First-principles data

N12 run on trigonal CrHfAs2 (No. 164) finished: formation energy from the elements = -0.61 eV per atom
r2SCAN run on Ge3Sn (P3m1) (remark: metallic, and in good metals electrons carry most of the heat; the lattice part leaves out scattering by electrons, so may be too high) finished: lowest optical-branch frequency at the BZ center (negative for an imaginary mode) = 34.30 1/cm, c-axis lattice thermal conductivity at 300 K = 3.776 W m-1 K-1, mean κ_lat of the monoisotopic crystal at T = 300 K = 7.946 W m-1 K-1
HISS+SOC run on rock-salt HfN (No. 225), +1.2% uniaxial deformation along [111] finished: average volume per atom = 11.5 Å^3/atom; vs measured: unstrained HfN (Fm-3m): volume 11.53 Å³/atom (diffraction)
PET-MAD-S 1.6+D3(BJ) (machine-learned potential) run on AgAlTe2 (I-42d), at 8 GPa finished: average volume per atom = 26.5 Å^3/atom; vs measured: AgAlTe2 (I-42d) at ambient pressure: volume 29.31 Å³/atom (diffraction)
r2SCAN run on rhombohedral NiPtF6 (No. 148) (remark: without LO-TO splitting) finished: highest optical phonon frequency at Γ = 587 1/cm
PBEsol run on monoclinic Sr6S5Se (No. 12) finished: εs = 11.6
HSE06 run on monoclinic Ba2Sr2AsSbBr2 (No. 10) finished: average volume per atom = 38.7 Å^3/atom
LAK run on rhombohedral YScO3 (No. 161) finished: formation energy from the elements = -3.89 eV per atom
BEEF-vdW run on tetragonal ordered Hf0.5Zr0.5CoAs (No. 115) finished: bulk modulus K = 150 GPa
r2SCAN run on orthorhombic Ca3SSe2 (No. 71) finished: lowest optical-branch frequency at the BZ center (negative for an imaginary mode) = 115.8 1/cm, orientation-averaged phonon thermal conductivity at 300 K = 10.41 W m-1 K-1, mean κ_lat of the monoisotopic crystal at T = 300 K = 10.97 W m-1 K-1
r2SCAN run on hexagonal SrPd2In (No. 194) (remark: without LO-TO splitting) finished: highest optical phonon frequency at Γ = 183 1/cm
PET-OMat-S (machine-learned potential) run on rhombohedral MgB2GeO6 (No. 148) finished: VRH shear modulus G = 97.81 GPa, Young's modulus (Voigt–Reuss–Hill average) = 240.4 GPa, C11 = 375.9 GPa, C12 = 107.0 GPa, C13 = 50.09 GPa, C33 = 223.9 GPa